DFT results

With PBEsol, we obtain for ScC3O6H3 (R3m) a second-order elastic constant C33 of 126.0 GPa, a second-order elastic constant C44 of 32.29 GPa, an isotropic Poisson ratio (VRH) of 0.323, a polycrystalline P-wave velocity of 7.158 km s⁻¹, a transverse elastic wave velocity in the polycrystal of 3.661 km s⁻¹ and a Debye temperature from elastic constants of 598.7 K.
With r²SCAN+rVV10, we obtain for Mo2 S1 Se2 Te1 (P3m1) a D_calc of 6.693 g/cc, an avg. NN distance rNN of 2.532 Å, a unit-cell edge length a of 3.341 Å, a lattice constant c of 13.08 Å and an avg. NN distance at the Mo site (6 neighbors) of 2.563 Å.
Calculations on Bi1 Ge1 Sb3 Si1 Zn2 (P1) with PET-OMAD-S (machine-learned potential) yield a G_VRH of 24.17 GPa, a Young's modulus E in the Hill approximation of 62.37 GPa, an isotropic Poisson ratio (VRH) of 0.290, a polycrystalline P-wave velocity of 3.718 km s⁻¹, a transverse elastic wave velocity in the polycrystal of 2.020 km s⁻¹ and a Debye temperature from elastic constants of 220.3 K.
Calculations on rutile (TiO2) with HSE06 (remark: without LO-TO splitting) yield a highest Γ-point phonon frequency of 829 cm^-1. In the lab, it shows a highest zone-centre phonon of 826 cm⁻¹ (rutile, single crystal, B2g mode).
Calculations on H2SeCl (P1) (at 4 GPa) with HSE06+D3(BJ) (remark: without LO-TO splitting) yield a highest Γ-point phonon frequency of 2384 cm^-1.
Calculations on ordered AlP0.25As0.75 (Amm2) with GFN1-xTB (tight binding) yield a Debye temperature from elastic constants of 352.3 K.
Calculations on O6 S1 Sr1 Zr1 (P312) with HSE12s yield a calculated direct gap Eg,dir of 4.360 eV.
With r²SCAN+SOC, we obtain for L11 PtCu (R-3m) an enthalpy of formation of -0.17 eV per atom.
With RPA@r²SCAN, we obtain for CsCl-type FeSi an enthalpy of formation of -0.31 eV per atom. Experimentally, FeSi (P213) has a formation enthalpy of -0.408 eV/atom (298.15 K).
Calculations on Ca1 Ni1 Si2 (R-3m) with r2SCAN yield a D_calc of 3.701 g/cc, an avg. NN distance rNN of 2.497 Å, a unit-cell edge length a of 3.858 Å, a lattice constant c of 16.18 Å and an avg. NN distance at the Ca site (20 neighbors) of 3.448 Å.
Calculations on O3 Rb2 Te1 (P321) (+1.5% (0001) biaxial strain) with HSE06 yield a calculated direct gap Eg,dir of 4.977 eV, a strain energy of 1.702 meV/atom and an average in-plane stress (σxx + σyy)/2 (tensile > 0) of 0.749 GPa.
Calculations on Ag2CuSbTe4 (I-42m) with PBEsol yield an average DOS within approximately ±0.2 eV of the Fermi level of 0.450 states/eV per atom, a G_VRH of 10.83 GPa, a Young's modulus E in the Hill approximation of 30.34 GPa, a second-order elastic constant C11 of 61.50 GPa, a second-order elastic constant C12 of 44.98 GPa and a second-order elastic constant C13 of 45.85 GPa.
With PBEsol, we obtain for Al2 Se2 Te1 (I4_1md) ([100] axis strained by -4.5%, remaining dimensions unchanged) a strain energy of 10.68 meV/atom and a tension-positive uniaxial stress of -2.855 GPa.
Calculations on Al1 S6 Sb2 Sc1 (R3m) with LDA yield an average volume per atom of 20.8 Å³/atom.
Calculations on In3Al3NP5 (P3m1) (+1% uniaxial strain along [1-100]) with PBEsol yield an average volume per atom of 21.2 Å³/atom.
Calculations on As2 Ba1 Na4 (R-3m) with r2SCAN yield an enthalpy of formation of -0.77 eV per atom.
Calculations on Au1 Ni4 (R-3m) (at a pressure of 6 GPa) with r2SCAN yield an average DOS within approximately ±0.2 eV of the Fermi level of 1.111 states/eV per atom, a spin polarization near EF of -74.13 % and a highest spin magnetic moment among all atomic sites of 0.837 μB.
Calculations on Bi1 Li2 O4 Tl1 (I-42m) with HISS+SOC yield a second-order elastic constant C44 of 12.77 GPa.
Calculations on Ag2 Se3 Si1 (Cmc2_1) with PBEsol yield an enthalpy of formation of -0.22 eV per atom.
With WC, we obtain for Ga2 N2 V5 Zr1 (Amm2) an average DOS within approximately ±0.2 eV of the Fermi level of 0.800 states/eV per atom.
With PBEsol, we obtain for Ni4 Ru1 Ta1 (F-43m) (remark: doubtful: the average over energy may be far from the value at the Fermi level itself, and can even change the other way) an average DOS within approximately ±0.2 eV of the Fermi level of 1.112 states/eV per atom.
Calculations on Rh1 Ru1 Sn1 Zn1 (F-43m) with MACE-MPA-0 (machine-learned potential) (remark: without LO-TO splitting) yield a highest Γ-point phonon frequency of 186 cm^-1.
With SevenNet-l3i5 (machine-learned potential), we obtain for Ba1 Co1 P2 Pt1 (I-4m2) a second-order elastic constant C11 of 157.5 GPa, a second-order elastic constant C12 of 45.52 GPa, a second-order elastic constant C13 of 65.82 GPa, a second-order elastic constant C33 of 104.5 GPa and a second-order elastic constant C44 of -22.61 GPa.
With rVV10, we obtain for Sb2 Sn1 Te4 (R-3m) (uniaxial strain ∥ [1-100]: -0.5%) an average volume per atom of 34.0 Å³/atom. In experiments on unstrained Sb2 Sn1 Te4 (R-3m), the volume is 31.94 Å³/atom (diffraction).